At the HSEsol level, Pt₂ZnIn₂ intermetallic (#164) (at 8 GPa) shows a D(E) averaged from about 0.2 eV below to about 0.2 eV above EF of 0.231 states/eV per atom, a Voigt–Reuss–Hill shear modulus of 62.98 GPa, an E_VRH of 169.6 GPa, a C11 of 243.9 GPa, a C12 of 150.5 GPa and a C13 of 135.7 GPa. At the PBEsol level, SrB₂PtO₆ (#148) (-3.6% biaxial strain in the (0001) plane) (remark: doubtful: two programs disagree under PBEsol) shows a strain energy of 21.09 meV per atom. According to HSE06, La₅SeP₄ (#166) has a D(E) averaged from about 0.2 eV below to about 0.2 eV above EF of 0.201 states/eV per atom. According to r2SCAN, NiGe₂ (nickel digermanide) (#12) has an enthalpy of formation of -0.04 eV/atom. At the PET-OMat-S (machine-learned potential) level, Ru₉Ni intermetallic (#187) shows a cell volume per atom of 13.5 A^3/atom. According to evGW0@r²SCAN, Ba2BiBr (R-3m) (on the lattice of Ba2BiI) has a calculated electronic band gap of 1.88 eV. According to PBEsol+SOC, ZrCu4Al8 (I4/mmm) has a D(E) averaged from about 0.4 eV below to about 0.4 eV above EF of 0.346 states/eV per atom. At the HSE06 level, Fe₃PtNi₂ intermetallic (#156) (on the lattice of Ru3PtNi2) shows a D(E) averaged from about 0.2 eV below to about 0.2 eV above EF of 0.384 states/eV per atom, a DOS spin polarization near EF of -34.10 % and a largest local spin magnetic moment μ_spin of 3.316 μB. According to HSE06+D3, C7H6N2 (P21) (at 1.5 GPa) has a longest N bond length in the first coordination shell of 1.343 Å and a ΔV/V of -8.948 %. According to PBEsol, Ba₄AsBr₅ (#71) has a lattice constant a of 4.860 Å, a b lattice parameter of 8.747 Å, a c-axis lattice parameter of 18.26 Å, a calculated density of 4.379 g/cm3 and a mean nearest-neighbor separation of 3.212 Å. According to PBEsol, H-type lanthanum disilicate (#2) (+1.6% uniaxial strain along [010], other dimensions held) has a calculated minimum direct band gap of 4.817 eV. At the PBEsol level, Sn₂MnTe₄ (tin manganese telluride) (#12) (spins 120° spiral) shows a mean nearest-neighbor separation of 2.814 Å. At the r2SCAN level, LaTiO₃ (lanthanum titanium trioxide) (#74) shows a cell volume per atom of 12.2 A^3/atom. Experimentally, LaTiO3 (Pm-3m) has a volume of 12.05 Å³/atom (diffraction). At the r²SCAN+SOC level, Au₂CuPbTe₄ (gold copper lead telluride) (#121) shows a D(E) averaged from about 0.2 eV below to about 0.2 eV above EF of 0.473 states/eV per atom. According to Stillinger-Weber (force field), Hg3Zn2STe4 (R3m) (remark: without LO-TO splitting) has a top zone-centre optical mode of 374 cm^-1. According to rVV10, SbAlB₂P₄ (#156) has a calculated electronic band gap of 0.00 eV.